Simulation summary

Task: estimate the r2SCAN result for VRb2F4 [#139] (up-up-down spin configuration).
Answer: largest local magnetic moment (spin contribution) 2.256 μB and total energy difference ΔE relative to the FM-initialised state -18.41 meV per V atom

Task: estimate the r2SCAN+rVV10 result for CrLaCl2F4 [#139] (AFM, alternating (001) planes).
Answer: largest local magnetic moment (spin contribution) 2.530 μB and ΔE vs. ferromagnetic start 1.35 meV per Cr atom

Task: estimate the r2SCAN+rVV10 result for MnAl2TiO6 [R3] (+1% biaxial strain in the (0001) plane, other dimensions held) (remark: not the ground state).
Answer: largest local magnetic moment (spin contribution) 4.233 μB, strain energy 3.387 meV/atom and mean in-plane normal stress in the tension-positive convention 5.637 GPa

Task: estimate the r2SCAN result for trirutile iron(III) tellurate.
Answer: largest local magnetic moment (spin contribution) 4.174 μB
Measurements on it find an ordered moment of 4.19 μB (powder, for Fe, 4.2 K, neutron diffraction).

Task: estimate the BEEF-vdW result for CaCoS2O8 [C2/m] (-1% uniaxial strain along [100]).
Answer: largest local magnetic moment (spin contribution) 2.663 μB

Q: What does PBEsol give for GaRuCaBaO6 [#216] (remark: not the ground state)?
A: The largest local magnetic moment (spin contribution) is 1.551 μB.

Task: estimate the r2SCAN result for FeTlNa5O4 [#9].
Answer: largest local magnetic moment (spin contribution) 3.490 μB

Task: estimate the HSE06 result for NiCr5Se8 [#10] (in the Cr5NiS8 lattice) (remark: doubtful).
Answer: largest local magnetic moment (spin contribution) 3.313 μB

Task: estimate the r2SCAN result for K2H4CoTe2O10 [P-1].
Answer: largest local magnetic moment (spin contribution) 0.820 μB and median optical excitation energy 2.408 eV

Task: estimate the HSE06 result for IrLi2Na2O4 [#12].
Answer: largest local magnetic moment (spin contribution) 0.650 μB

Task: estimate the LDA result for CrCs4Se4 [#121].
Answer: largest local magnetic moment (spin contribution) 1.819 μB, magnetocrystalline anisotropy K per atom (K > 0 for an easy axis) 0.004 meV/atom, MAE density (easy axis if positive) 0.016 MJ/m³ and element-resolved orbital moment for the most magnetic element -0.037 μB

Q: What does r2SCAN give for Gd2Sn2O7 [Fd-3m]?
A: The largest local magnetic moment (spin contribution) is 6.751 μB.
Experiment gives Gd2Sn2O7 (Fd-3m) an ordered moment of 6 μB (pyrochlore, for Gd, 0.1 K, powder neutron diffraction).